First-principles data

Formula  Space group  System  Functional  Result  expt.
Al2Ga4Sb3P3  P3m1  -  PET-OMAD-S (machine-learned potential)  enthalpy of formation -0.19 eV per atom  -
VNb3P4  P3m1  -  HISS  cell volume per atom 15.1 Å3/atom  -
wurtzite MgTe  P63mc  P = 4 GPa  PBEsol  cell volume per atom 30.5 Å3/atom  MgTe (P63mc) at ambient pressure: volume = 32.42 Å³/atom (diffraction)
W2TaMo3  Cmm2  on the lattice of Ti2TaMo3  LDA  electronic DOS in a window of about ±0.2 eV centered on the Fermi energy 0.493 states/eV per atom  -